KYbLuF<sub>6</sub> (space group No. 174); DFT (PBEsol); Hubbard-I f-to-conduction-band excitation energy 3.5 eV
PtIr<sub>3</sub>S<sub>6</sub> (space group No. 7); DFT (r2SCAN); theoretical density 9.92 g/cm3; ΔE vs. competing phases 97 meV/atom; cohesion energy 4.90 eV/atom; density of states at the Fermi level 0.20 per eV per atom
CuNiO2 (space group I41/amd); DFT (r2SCAN); calculated lowest direct bandgap 1.25 eV
CsBrCl<sub>2</sub> (space group No. 166); DFT (PBE); magnetization M 0.0 Bohr magnetons per atom
K<sub>3</sub>CuC<sub>4</sub> (space group No. 72); DFT (r2SCAN); formation energy from the elements 0.2 eV/atom
CaZnO<sub>2</sub> (space group No. 141); hybrid DFT (HSE06); cell volume per atom 12 A^3/atom
CaPd5 (space group P6/mmm); DFT (PBE); magnetization M 0.0 Bohr magnetons per atom
NbMnSi (space group P-62m), j: 0.66, double counting: fixed, kelvin: 600; PBEsol+DMFT at 600 K with J = 0.66 eV and a fixed double counting; magnetic-ion share of the DMFT DOS at the gap edge where that share is smaller (0 if gapless or if a wide band sets the gap) 0.0 %
K<sub>2</sub>HgF<sub>6</sub> (space group No. 225); DFT (r2SCAN); magnetization M 0.0 Bohr magnetons per atom
bismutocolumbite (BiNbO<sub>4</sub>); r2SCAN+rVV10; formation energy from the elements -2.4 eV/atom
AlOCl (space group No. 59); DFT (r2SCAN); cell volume per atom 15 A^3/atom [measured: volume = 16.71 Å³/atom (diffraction)]
BaXeF<sub>8</sub> (space group No. 82); r2SCAN, harmonic; lowest optical phonon frequency ω<sub>opt</sub>(Γ) in r2SCAN (< 0 if imaginary) 44 1/cm; frequency of the top phonon branch at Γ at the r2SCAN level, ignoring LO-TO splitting 512 1/cm; minimum r2SCAN phonon frequency at cell-doubling zone-boundary points (negative if imaginary) -27 1/cm; largest-magnitude imaginary frequency in the r2SCAN phonon spectrum (shown as negative, 0 if none) -27 1/cm; r²SCAN maximum phonon frequency ω<sub>max</sub> 528 1/cm